Computed values

Na3NiF6 (P21/c) by PBE+U => mean atomic volume 13 Å^3/atom [experiment: volume = 12.11 Å³/atom (diffraction)]
In2TeSe (P4/mmm), at 1.5 GPa by rev-vdW-DF2 => mean atomic volume 26 Å^3/atom
Ce2BeAs2Te (P-6m2, #187), pressure: 1.5 GPa by PBEsol => unit-cell edge length a 4.412 Å, lattice constant c 10.59 Å, density ρ 5.269 g cm⁻³, mean distance to the closest neighbouring atom 2.511 Å, min. Be–1NN distance 2.050 Å, distance from Be to its farthest first-shell neighbor 2.050 Å
Sn4GeSTe4 (R3m, #160), biaxially strained by +2% in the (11-20) plane by PBE => mean atomic volume 31 Å^3/atom
Al2GaN2P (P2_1, #4), uniaxial strain ε = +2% along [100] by PBEsol+D3 => calculated direct band gap 2.510 eV
ReTiS3Te (P3m1, #156) by PBE => electronic DOS in a window of about ±0.2 eV centered on the Fermi energy 0.839 states/eV per atom
24R-SiC (R3m), +1.2% biaxial strain in the (0001) plane by PBE => calculated direct band gap 2.816 eV [experiment: unstrained SiC (3C, F-43m): smallest direct gap = 6.0 eV (298 K)]
Al3GaO6 (R3, #146), +4.5% shear deformation between [11-20] and [1-100] by PBEsol => mean distance to the closest neighbouring atom 1.862 Å, min. Ga–1NN distance 1.891 Å, distance from Ga to its farthest first-shell neighbor 2.139 Å
GeSb2Se4 (I-4m2, #119), pressure: 8 GPa by PBE => mean atomic volume 24 Å^3/atom
In5P4As (I-4m2, #119), biaxially strained by -0.75% in the (001) plane by r2SCAN => calculated band gap Eg 0.8 eV
Bi2O3 (R-3c, #167) by PBE (remark: without LO-TO splitting) => highest-frequency Γ mode without LO–TO splitting 497 cm⁻¹
NbPO5 (Cc, #9) by optB88-vdW (remark: doubtful: the cell's symmetry or starting geometry may have kept it from a lower structure) => electron band mass 1.56 m_0